Formula	Symmetry	System	Theory	Computed energy band gap [eV]	measured
LiMn5Br12	C2/m	-	HSE06	0.17	-
Cu2HgSiSeS3	Cm	-	GW (G0W0@r²SCAN)	1.34	-
AlMnSi	I4mm, tetragonal	-	GW (G0W0@r²SCAN)	0.82	-
Pa₂AcCeO₈	I4̄m2, tetragonal	-	HSE06	1.78	-
ZrPu₂Ca₃N₆	C2/m, monoclinic	-	r²SCAN	0.40	-
BeCu₂GeTe₄	I4̄, tetragonal	-	GW (G0W0@HSE06)	0.95	-
Ti₅Sr₂Ba₃O₁₅	C2/m, monoclinic	on the r2SCAN structure	G0W0@HSE06	3.59	Ba0.6Sr0.4TiO3 (alloy, Pm-3m): optical gap 3.1 eV (ceramic, UV-vis absorption)
Ti2Ni2IrPtGa2	Pm	-	r²SCAN	0.00	-
Ti₂Sc₂O₇	C2/m, monoclinic	-	GW (G0W0@r²SCAN)	5.78	-
cubic silver(I) phosphate	-	-	GW (G0W0@r²SCAN)	2.41	-
Ru₂Ba₃O₉	R3̄c, rhombohedral	-	HSE06	1.04	-
kesterite-type CZGSe	-	on the r2SCAN structure	G0W0@r²SCAN	0.91	band gap 1.38 eV (powder, diffuse reflectance)
Pu₂PaRb₃S₆	C2/m, monoclinic	-	HSE06	0.42	-
NaBr₂F₈	I422, tetragonal	-	HSE06	0.14	-
K3CrPu3S8	R-3m	-	HSE06	0.57	-
Sr3Cu2Sc2O5S2	I4/mmm	on the r2SCAN structure	G0W0@r²SCAN, plus r²SCAN's shift by spin-orbit coupling	3.31	band gap 3.1 eV